Within GLLB-SC, Hf3SiO8 (C2/m) (+1% biaxial strain in the (010) plane) is found to have a calculated smallest direct gap of 5.516 eV.
LiTaO3 (Pm-3m) was studied in PBE, where its calculated smallest direct gap equals 3.320 eV. As measured, LiTaO3 (R3c) has a smallest direct gap of 4.9 eV (298 K).
Within r2SCAN, ordered Hf$_{0.25}$Zr$_{0.75}$O$_{2}$ (Pmm2, orthorhombic) is found to have a calculated smallest direct gap of 4.749 eV.
Within HSE06@PBE, AlB$_{2}$P$_{2}$Sb (P3m1, trigonal) (pressurized to 2.5 GPa) is found to have a calculated smallest direct gap of 1.350 eV.
Within PBEsol, B3P2N (Cmc21) is found to have a calculated smallest direct gap of 1.706 eV.
Within GW (G0W0@PBE), rhombohedral Sb₂SSeTe (R3m) is found to have a calculated smallest direct gap of 0.638 eV.
Zn$_{2}$HfSnO$_{6}$ (R3, rhombohedral) (under biaxial strain of -0.8% in the (11-20) plane) was studied in PBE, where its calculated smallest direct gap equals 2.437 eV.
Within GW (G0W0@PBE), B1 ZnO (-1% [110] uniaxial strain) is found to have a calculated smallest direct gap of 3.432 eV. In the lab, unstrained ZnO (wurtzite, P63mc) shows a band gap of 3.4 eV (300 K).
Within optB88-vdW, Na$_{4}$Mn$_{4}$PAs$_{3}$ (Pmm2, orthorhombic) (AFM stacking of FM (100) layers) (remark: doubtful: the gap is so narrow that the bands may be crossed or inverted) is found to have a calculated smallest direct gap of 0.275 eV.
α-GeTe (R3m, rhombohedral) (under biaxial strain of -1.5% in the (0001) plane) was studied in PBEsol, where its calculated smallest direct gap equals 0.462 eV.
Within HSE06, Ba2ZrTiO6 (P4/mmm) (at 8 GPa) is found to have a calculated smallest direct gap of 3.894 eV.
Within r2SCAN, GaB$_{2}$N$_{2}$P (P3m1, trigonal) is found to have a calculated smallest direct gap of 1.021 eV.
O1-NiO2 (P-3m1) (-1% biaxial strain in the (0001) plane) was studied in PBE0, where its calculated smallest direct gap equals 3.268 eV.
TiSiO$_{4}$ (Pmma, orthorhombic) (under biaxial strain of +0.75% in the (001) plane) was studied in TPSS, where its calculated smallest direct gap equals 3.462 eV.
K$_{2}$AgSbBr$_{6}$ (Fm-3m, cubic) (with the lattice vectors of K$_{2}$AgSbCl$_{6}$) was studied in PBEsol, where its calculated smallest direct gap equals 1.803 eV.
aragonite-type SrCO$_{3}$ was studied in HSE06@PBE, where its calculated smallest direct gap equals 6.541 eV.
CuCa$_{2}$GaSe$_{4}$ (I-42m, tetragonal) was studied in PBE, where its calculated smallest direct gap equals 0.905 eV.
ordered AlSe$_{0.75}$S$_{0.25}$ (P3m1, trigonal) was studied in HSE06@PBE, where its calculated smallest direct gap equals 3.069 eV.
In3GaN4 (Pm) (+3% uniaxial strain along [010], other dimensions held) was studied in HSEsol, where its calculated smallest direct gap equals 0.904 eV.
Within GW (G0W0@PBE), ZrSSe (P3m1, trigonal) (-1.2% [11-20] uniaxial strain) is found to have a calculated smallest direct gap of 1.817 eV.
YLu$_{3}$Ni$_{4}$Sb$_{4}$ (P-43m, cubic) (pressurized to 12 GPa) was studied in PBEsol, where its calculated smallest direct gap equals 0.286 eV.
Li$_{2}$GeWO$_{6}$ (R-3, rhombohedral) (under biaxial strain of +2.4% in the (10-10) plane) was studied in HSE06@PBE, where its calculated smallest direct gap equals 4.448 eV.
Within HSE06+D3(BJ), Sc4YAlN6 (C2/m) is found to have a calculated smallest direct gap of 1.690 eV.
Na2PtH6 (Fm-3m) was studied in LDA (VWN), where its calculated smallest direct gap equals 4.071 eV.
WMoS$_{2}$Se$_{2}$ (Cm, monoclinic) was studied in GW (G0W0@PBE), where its calculated smallest direct gap equals 1.687 eV. In the lab, WMoS2Se2 (alloy, P63/mmc) shows an optical gap of 1.74 eV (nanostructure, UV-Vis absorbance).
Cd$_{2}$TiO$_{4}$ (Pbam, orthorhombic) was studied in HSE06, where its calculated smallest direct gap equals 2.929 eV.
Within GW (G0W0@PBE), B2NP (P3m1) (+2% biaxial strain in the (11-20) plane, other dimensions held) is found to have a calculated smallest direct gap of 1.603 eV.
Within PBE, Ba$_{4}$InNbO$_{8}$ (C2/m, monoclinic) (pressurized to 3 GPa) is found to have a calculated smallest direct gap of 2.906 eV.
Within HSE06@PBE, chalcopyrite AgAlSe$_{2}$ (under biaxial strain of +3% in the (110) plane) is found to have a calculated smallest direct gap of 2.001 eV. In experiments on unstrained AgAlSe2 (chalcopyrite, I-42d), the band gap is 2.55 eV.
Within B3LYP, ordered SnS$_{1.25}$Se$_{0.75}$ (P3m1, trigonal) (under biaxial strain of -3% in the (0001) plane) is found to have a calculated smallest direct gap of 1.685 eV. When unstrained SnS1.25Se0.75 (alloy, P-3m1) is measured, the optical gap is 1.71 eV (300 K, piezoreflectance).
GeSnO$_{3}$ (Pm-3m, cubic) (with the lattice vectors of GeTiO$_{3}$) was studied in PBE0, where its calculated smallest direct gap equals 4.187 eV.
Zr$_{2}$GeSiO$_{8}$ (I-4, tetragonal) was studied in HSE06, where its calculated smallest direct gap equals 5.930 eV.